First-principles data

Within DFT-PBE, YSi2NbO8 [I-4] (-3.6% (001) biaxial strain) is found to have an a-axis length of 4.599 Å, a c lattice constant of 11.20 Å, a mass per unit volume of 5.132 g cm⁻³, an average distance from each atom to its closest neighbor of 1.726 Å, a minimum distance from O to its nearest neighbors of 1.651 Å and a maximum distance from O to its first-shell neighbors of 1.659 Å.
Within DFT-PBEsol, Zn3SSeTe [P3m1] (remark: doubtful: the gap is so narrow that the bands may be inverted) is found to have an electron band mass of 0.09 m₀.
cubic HfO2 was studied in GW (G₀W₀@PBE), where its calculated smallest direct gap equals 5.273 eV. As measured, HfO2 (monoclinic, P21/c) has a smallest direct gap of 5.61 eV (powder, 300 K, diffuse reflectance).
PbHfO2S [Pmm2] (under an applied pressure of 4 GPa) was studied in DFT-PBEsol, where its maximum distance from O to its first-shell neighbors equals 2.030 Å and its volume strain εV equals -2.961 %.
Within DFT-PBEsol, Pb2HfTiO6 [Pmm2] (+0.5% biaxial strain in the (001) plane) is found to have a maximum distance from O to its first-shell neighbors of 2.211 Å and a strain perpendicular to the (001) plane of -0.622 %.
Ga8P3NAs4 [R3m] was studied in DFT-PBEsol, where its mass per unit volume equals 4.981 g cm⁻³, its average distance from each atom to its closest neighbor equals 2.263 Å, its a-axis length equals 7.681 Å and its c lattice constant equals 18.88 Å.
Within DFT-PBE, PbSi2 [C2/m] (at the lattice parameters of SnSi2) (remark: doubtful) is found to have a N(E) within ~0.2 eV of EF of 0.067 states/eV per atom.
In3SbS3 [R3c] was studied in DFT-PBEsol, where its mass per unit volume equals 5.414 g cm⁻³, its average distance from each atom to its closest neighbor equals 2.620 Å, its a-axis length equals 11.25 Å, its c lattice constant equals 9.441 Å and its avg. NN distance at the In site (3 neighbors) equals 2.597 Å.
Within DFT (LDA), LaVO3 [Pm-3m] (remark: not the ground state) is found to have a N(E) within ~0.2 eV of EF of 0.531 states/eV per atom.
BiInAsSb [R3m] (at the lattice parameters of BiAlAsSb) was studied in DFT (LDA) (remark: doubtful), where its mean Fermi velocity ⟨vF⟩ equals 10.34 10⁵ m/s.
Within DFT-PBE, Li2TaSbO6 [R3] is found to have a compression modulus of 138 GPa.
ScGe2TaO6 [Fm-3m] (under an applied pressure of 4.5 GPa) was studied in DFT (r2SCAN), where its electron band mass equals 0.29 m₀.
Within DFT-PBEsol, Co2InSb [C2/m] (-3% (100) biaxial strain) is found to have a maximum distance from Sb to its first-shell neighbors of 2.622 Å and a strain perpendicular to the (100) plane of 2.913 %.
Within DFT (LDA), Rh2O3(II)-type In2O3 (+1.5% (001) biaxial strain) is found to have an electron band mass of 0.12 m₀. In experiments on unstrained In2O3 (Ia-3), the electron mass is 0.3 m_e (density-of-states).
PbSnSTe [R3m] (-1% (0001) biaxial strain) was studied in rSCAN (remark: doubtful: the gap is so narrow that the bands may be crossed or inverted), where its calculated band-gap energy equals 0.12 eV.
MgZnS2 [Cm] was studied in DFT-PBEsol, where its E_form equals -1.11 eV per atom.